Computed values

| crystal | symmetry | case | theory | remark | result | observed |
|---|---|---|---|---|---|---|
| KLiNb2S6 | R3 | +2% biaxial strain in the (10-10) plane | MACE-MPA-0 (machine-learned potential) | - | energy relative to the unstrained cell 2.847 meV/atom; mean in-plane stress, positive in tension 0.843 GPa | - |
| ordered SnTe0.125Se0.875 | #8 | - | r2SCAN+rVV10 | - | hole mass (harmonic mean over directions) 0.374 m_e | - |
| Ga2O3 | #62 | +2.25% uniaxial strain along [100] | rev-vdW-DF2 | - | volume 11.7 Å³ per atom | unstrained Ga2O3 (C2/m): volume 10.44 Å³/atom (273 K, diffraction) |
| Cs3RbI4 | Im-3m | - | PBEsol | without LO-TO splitting | highest zone-center phonon frequency 71 cm⁻¹ | - |
| Co2CuAl4 | C2/m | - | HSE06 | - | density of states within about 0.2 eV of the Fermi level 0.248 states/eV per atom; spin polarisation near the Fermi level -23.91 %; largest spin moment on one atom 1.608 μB | - |
| C4H5N3O2 | #1 | - | rVV10 | - | hole mass (harmonic mean over directions) 1.537 m_e | - |
| WFeRu6 | #123 | - | r2SCAN | not the ground state | density of states within about 0.4 eV of the Fermi level 1.102 states/eV per atom; shear modulus (Hill average) 146.0 GPa; Young's modulus (Hill average) 376.9 GPa; largest spin moment on one atom 2.942 μB; Poisson's ratio (Hill average) 0.291; longitudinal speed of sound in a polycrystal 6.214 km/s | - |
| ZnTe | #194 | at 6 GPa | PET-OMAD-S (machine-learned potential) | - | volume 24.9 Å³ per atom | ZnTe (F-43m) at ambient pressure: volume 28.22 Å³/atom (diffraction) |
| ordered Sr2Sn0.75Ge0.25P2 | #1 | on the lattice of Ba8Sn3GeP8 | PBEsol | doubtful | mean electron effective mass 0.47 electron masses | - |
| Fe3Sn2Ge | #191 | spins parallel | PBEsol | - | lattice constant a 5.013 Å; lattice constant c 4.454 Å; density 8.181 g/cm³; mean distance to the nearest neighbour 2.556 Å | - |
| ordered Mg0.5Cd0.5S0.75Se0.25 | #123 | - | r2SCAN | - | volume 19.8 Å³ per atom | - |
| Ir5Pd | #123 | on the lattice of Pt5Pd | HISS | - | density of states within about 0.2 eV of the Fermi level 0.711 states/eV per atom | - |
| UFe3B2 | #191 | +3% biaxial strain in the (0001) plane | PBEsol+SOC | - | density of states within about 0.2 eV of the Fermi level 0.796 states/eV per atom; energy relative to the unstrained cell 28.74 meV/atom; mean in-plane stress, positive in tension 14.28 GPa | - |
| YPt2Ge2 | #129 | at 3 GPa | r2SCAN | doubtful: it relaxed to a cell whose proportions differ from the given one's by over 8% | lowest optical phonon at the zone centre (negative if imaginary) 49.12 cm⁻¹ | - |
| Ag2Sn5 | #12 | - | HSE06 | - | density of states within about 0.2 eV of the Fermi level 0.352 states/eV per atom | - |
| H4MnAs3NS6 | #146 | +0.75% biaxial strain in the (0001) plane | PBEsol+DMFT | - | largest lasting moment of a d shell in the paramagnet 4.813 μB; largest instantaneous moment of a d shell 4.833 μB | - |
| MgSn3N | #221 | - | TPSS | - | formation energy 0.34 eV per atom | - |
| NaHSe | #9 | - | r2SCAN | doubtful: it relaxed to a cell whose proportions differ from the given one's by over 8% | formation energy -0.70 eV per atom | NaHSe (phase not stated): formation enthalpy -27.8 kcal/mol, or -0.402 eV/atom (298 K) |
| PrNiSi | #129 | - | PBEsol+DMFT | - | largest lasting moment of a d shell in the paramagnet 0.072 μB; largest instantaneous moment of a d shell 1.000 μB; mass enhancement of the quasiparticles 1.135 | - |
| Ag2TeBr6 | #148 | R3 order with 67% unlike pairs | r2SCAN+D3(BJ) | - | volume 29.2 Å³ per atom | - |
| Ce2GeCl2 | P-3m1 | at 8 GPa | PBEsol+SOC | - | density of states within about 0.2 eV of the Fermi level 2.804 states/eV per atom; largest spin moment on one atom 0.696 μB; largest orbital moment on one atom, in size 0.661 μB | - |
| Y2NiAl4Ge2 | #139 | - | HSE06 | doubtful | density of states within about 0.2 eV of the Fermi level 0.288 states/eV per atom | - |
| Ta5Al | #12 | at 6 GPa | EAM (force field) | doubtful: it relaxed to a cell whose proportions differ from the given one's by over 8% | volume 17.5 Å³ per atom | - |
| Ta6VFe | #69 | - | r2SCAN | - | density of states within about 0.4 eV of the Fermi level 0.990 states/eV per atom | - |